Calculated properties

r2SCAN+rVV10 run on Ge3SiSn2 in P3m1 (remark: doubtful) finished: electronic density of states near the Fermi level (within about 0.2 eV) = 0.026 states/eV per atom
MACE-MPA-0 (machine-learned potential) run on CrCuSeTe in P3m1 finished: volume per atom = 19.9 Å^3/atom
GGA-PBEsol run on InN6Sc5 in P-6m2 (remark: without LO-TO splitting) finished: highest optical phonon frequency at Γ = 621 cm^-1
GFN1-xTB (tight binding) run on Al2GaP3 in Imm2 finished: volume per atom = 21.8 Å^3/atom
GFN1-xTB (tight binding) run on S2Zr, 2D sheet, uniaxial strain εxx = -0.75%, x ∥ shortest lattice vector finished: lowest ω_opt(Γ) (< 0 if imaginary) = 164.2 cm^-1
PBE+D3(BJ) run on 2H-Se2W, pressure: 1.5 GPa finished: volume per atom = 19.4 Å^3/atom [experimental value: Se2W (P63/mmc) at ambient pressure: volume 20.15 Å³/atom (diffraction)]
GGA-PBEsol run on In2AlP2As in P3m1 finished: lowest ω_opt(Γ) (< 0 if imaginary) = 42.07 cm^-1
GGA-PBE run on ordered AlP0.75As0.25 in Cm, uniaxial [010] strain of -1.2% finished: volume per atom = 21.4 Å^3/atom
GGA-PBEsol run on CN2Ta3 in Amm2, uniaxial [100] strain of +0.8% finished: a = 2.936 Å, cell length b = 9.140 Å, unit-cell parameter c = 5.161 Å, density ρ = 13.98 g/cm³, average distance from each atom to its closest neighbor = 2.088 Å, shortest center-to-vertex distance in the Ta coordination polyhedron = 2.035 Å
MEAM (force field) run on PtNi2 in Cmmm finished: volume per atom = 12.3 Å^3/atom
GGA-PBEsol run on BiO3Sc in R3c, (0001) plane strained biaxially by -1% finished: volume per atom = 13.3 Å^3/atom [experimental value: unstrained BiO3Sc (C2): volume 13.73 Å³/atom (diffraction)]
DFT-LDA run on Hg3Mg3SeTe5 in P3m1 finished: volume per atom = 32.4 Å^3/atom
PBE+U run on Cs2Mn6O7 in P42/mnm finished: maximum site-projected spin moment = 4.570 μ_B
GGA-PBEsol run on ordered Sn0.125Ge0.875 in Cm, (001) plane strained biaxially by +1% finished: a = 13.69 Å, cell length b = 4.128 Å, unit-cell parameter c = 7.056 Å, density ρ = 5.308 g/cm³, average distance from each atom to its closest neighbor = 2.484 Å, shortest center-to-vertex distance in the Sn coordination polyhedron = 2.595 Å
PW91 run on Br8PdPt in Imm2 finished: electronic density of states near the Fermi level (within about 0.2 eV) = 0.858 states/eV per atom
PW91 run on F6Li2Pt in P42/mnm, (001) plane strained biaxially by +3% (remark: doubtful) finished: hole eff. mass (directional harmonic avg.) = 8.205 m_e